Compound	Symmetry	Theory	Volume [Å³/atom]	experiment
monoclinic ordered Hf0.5Zr0.5Br2Cl2	P2	PET-OMAD-S+D3(BJ) (machine-learned potential)	28	-
cubic BN	F-43m	rev-vdW-DF2	6	volume 5.91 Å³/atom (diffraction)
Ta3Nb2Si5	Immm	optB88-vdW	17	-
trigonal intermetallic VAlBi	P3_112	PBE	19	-
KNi2S2	I4/mmm	PBE	18	volume 18.44 Å³/atom (diffraction)
tetragonal intermetallic LiCu	P4/mmm	MACE-MPA-0 (machine-learned potential)	13	-
hexagonal TiO2 (titanium oxide)	P6_3/mmc	rigid-ion Morse (force field)	23	TiO2 (P42/mnm): volume 10.38 Å³/atom (diffraction)
zinc-blende HgSe	-	PBE	31	volume 28.07 Å³/atom (diffraction)
rhombohedral Mg2AsCl	R3m	PBEsol	26	-
monoclinic Ta2VNb3C6 (tantalum vanadium niobium carbide)	C2/m	PET-OMAD-S (machine-learned potential)	11	-
BaAg2SnSe4	I222	PET-OMAD-S (machine-learned potential)	27	volume 27.81 Å³/atom (298 K, diffraction)
trigonal C2As2Te	P-3m1	PBEsol+D3(BJ)	15	-
orthorhombic TaNb2C3 (tantalum niobium carbide)	Immm	PET-MAD-S 1.6 (machine-learned potential)	11	-
trigonal K3NaTeSeO6	P3	PBEsol	18	-
monoclinic ordered Sn0.5Ge0.5O2	P2_1/c	MACE-MPA-0 (machine-learned potential)	10	-
orthorhombic Ti3MoN2 (titanium molybdenum nitride)	Imm2	PET-MAD-S 1.6 (machine-learned potential)	12	-
rhombohedral InAlO3 (indium aluminum oxide)	R3c	PBEsol	10	-
monoclinic GeSi2N4	Pm	GFN1-xTB (tight binding)	12	-
rhombohedral Mg2TiGeO6	R3	rigid-ion Morse (force field)	10	-
MoC	P63/mmc	SevenNet-0 (machine-learned potential)	11	-
monoclinic ordered Ge1.5SnSi0.5N4	C2	LDA	12	-
α-cristobalite SiO2	-	PBEsol	15	volume 14.27 Å³/atom (diffraction)
tetragonal intermetallic Fe2CoNi2	I4/mmm	EAM (force field)	11	-
tetragonal CaCo2P2 (calcium cobalt phosphide)	I4/mmm	LDA	13	-
monoclinic ordered ScAl0.5Ga0.5O3	Cm	SevenNet-0 (machine-learned potential)	12	-
monoclinic CaBrCl	P2/m	PET-OMAD-S+D3(BJ) (machine-learned potential)	29	-
FeOCl-type HfNCl	-	optB88-vdW	19	-
ilmenite-type ZnTiO3	R-3	PET-OMat-S (machine-learned potential)	11	-
tetragonal WP (tungsten phosphide)	I4_1md	PBEsol	14	WP (Pnma): volume 14.39 Å³/atom (diffraction)
orthorhombic ordered Zr0.25Hf0.75O2	Cmmm	MACE-MPA-0 (machine-learned potential)	13	-
orthorhombic intermetallic CoFe	Imma	MACE-MPA-0 (machine-learned potential)	12	CoFe (Pm-3m): volume 11.66 Å³/atom (diffraction)
cubic ordered TiPtSi0.25Ge0.75	P-43m	MACE-MPA-0 (machine-learned potential)	18	-